Simulation summary

LDA gives a neutral La vacancy in LaScNi4 (F-43m) (24-atom cell) a D(E) averaged from about 0.4 eV below to about 0.4 eV above E$_{F}$ of 0.849 states/eV per atom.

LDA gives an Au-for-Ti substitution (Au$_\text{Ti}$) in AlTi$_{2}$C MAX phase (P6$_{3}$/mmc, hexagonal) (1-in-16 replacement) a D(E) averaged from about 0.4 eV below to about 0.4 eV above E$_{F}$ of 0.498 states/eV per atom.

LDA predicts that Al$_{2}$Si$_{2}$S$_{5}$O (Cm, monoclinic) has an atomic volume of 17.0 Å^3/atom.

PET-MAD-S 1.6 (machine-learned potential) predicts that Cu$_{12}$AlTi$_{3}$ (Fmm2, orthorhombic) has an atomic volume of 12.5 Å^3/atom.

r2SCAN+rVV10 predicts that a neutral Hf vacancy defect (Vac$_\text{Hf}$) (site 2 of 3) in ordered Hf$_{0.75}$Zr$_{0.25}$SSe (P2/m, monoclinic) (vs. pure elements, 24 atoms/cell) (remark: doubtful: it includes the strain energy of another functional's geometry) has a formation enthalpy of 7.29 eV.

PBEsol gives the (100) surface of Zr3CoSi2 (Pnma) (10.5 Å film) a work function of 4.04 eV.

r2SCAN+D3(BJ)-ATM predicts that Au$_{4}$PdSc (C2/m, monoclinic) has a D(E) averaged from about 0.2 eV below to about 0.2 eV above E$_{F}$ of 0.420 states/eV per atom.

r²SCAN predicts that A15 AuZr$_{3}$ (Pm$\bar{3}$n, cubic) has an atomic volume of 20.9 Å^3/atom. When it is measured, the volume is 20.64 Å³/atom (diffraction).

r2SCAN+D3(BJ) predicts that a neutral Lu vacancy defect (Vac$_\text{Lu}$) in NbAlLu$_{2}$O$_{7}$ (Cm, monoclinic) (periodic cell with 33 atoms) has a calculated max. energy gap near E$_{F}$ of 3.235 eV and a calculated occupied-unoccupied gap of 0.428 eV.

rVV10 predicts that a neutral In vacancy defect (Vac$_\text{In}$) (next to 1 Ga and 3 S) in ordered In$_{0.5}$Ga$_{0.5}$S$_{0.5}$Se$_{0.5}$ (R3m, rhombohedral) (periodic cell with 32 atoms) (remark: doubtful) has a total magnetic moment per cell of 0.273 μB and a maximum site-projected spin moment of 0.045 μB.

r²SCAN gives N substituting for O (site 2 of 2) in a sheet of Co2TeO3Cl2 (1 in 12) an ionisation energy of 6.54 eV.

vdW-DF2 predicts that the Mn$_{2}$TiSb (110) surface (Fm$\bar{3}$m, cubic) (slab thickness = 6.4 Å) (remark: doubtful) has a magnetization M of 0.77 Bohr magnetons per atom.

r²SCAN gives a Cl-for-Se substitution (Cl$_\text{Se}$) in Pd$_{3}$Se$_{4}$ (I4$_{1}$/amd, tetragonal) (1-in-16 replacement) a lattice parameter along the a axis of 7.451 Å, a cell length c of 10.58 Å, an average of the 4 shortest interatomic distances from the doping site of 2.612 Å and a per-atom volume change ΔV/V$_{0}$ of 0.088 %.

HSE06 gives a neutral Ge vacancy in Zr4InGe (P4/mcc) (24-atom cell, from the pure elements) (remark: doubtful: it includes the strain energy of another functional's geometry) a formation enthalpy of 3.61 eV.

r²SCAN gives P substituting for S (4-fold site) in covellite CuS (P63/mmc) (5.56% P) a D(E) averaged from about 0.4 eV below to about 0.4 eV above E$_{F}$ of 0.318 states/eV per atom.

PBEsol predicts that ordered CaAlSi$_{0.5}$Ge$_{0.5}$O$_{4}$F (C2, monoclinic) has a polycrystalline P-wave velocity of 7.553 km s⁻¹, a speed of sound (shear waves, polycrystal) of 4.259 km s⁻¹ and a Debye temperature from elastic constants of 632.4 K.

PBEsol gives the (101) surface of Zr5RuCo4 (P4/mmm) (9.3 Å film) a magnetization M of 0.16 Bohr magnetons per atom.

PBEsol gives ordered Na$_{0.5}$Li$_{0.5}$MnCl$_{3}$ (R3, rhombohedral) a bulk modulus B$_{0}$ of 32 GPa.

r²SCAN predicts that MnYLaKO$_{5}$ (Imm2, orthorhombic) has a magnetization M of 0.44 Bohr magnetons per atom.

r²SCAN predicts that a neutral La interstitial in La3W2N6 (I4/mmm) (33-atom cell, from the pure elements) has a formation enthalpy of 4.21 eV.

PET-OMAD-S (machine-learned potential) gives a Cd-for-In substitution (Cd$_\text{In}$) (site 1 of 2) in Al$_{4}$In$_{2}$N$_{5}$As (P3m1, trigonal) (1-in-6 replacement) a substitutional energy of 0.82 eV.

WC predicts that the Mo$_{2}$BaF$_{8}$ (010) surface (Immm, orthorhombic) (slab thickness = 4.2 Å) (remark: not the ground state) has a CBM depth below vacuum of 3.70 eV.

r2SCAN+rVV10 predicts that copper metasilicate (CuSiO$_{3}$) (Pmma, orthorhombic) (remark: not the ground state) has a maximum site-projected spin moment of 0.723 μB.

mBEEF predicts that the In$_{3}$Au$_{2}$ (0001) surface (P6$_{3}$/mmc, hexagonal) (slab thickness = 19.9 Å) has a work function of 3.98 eV.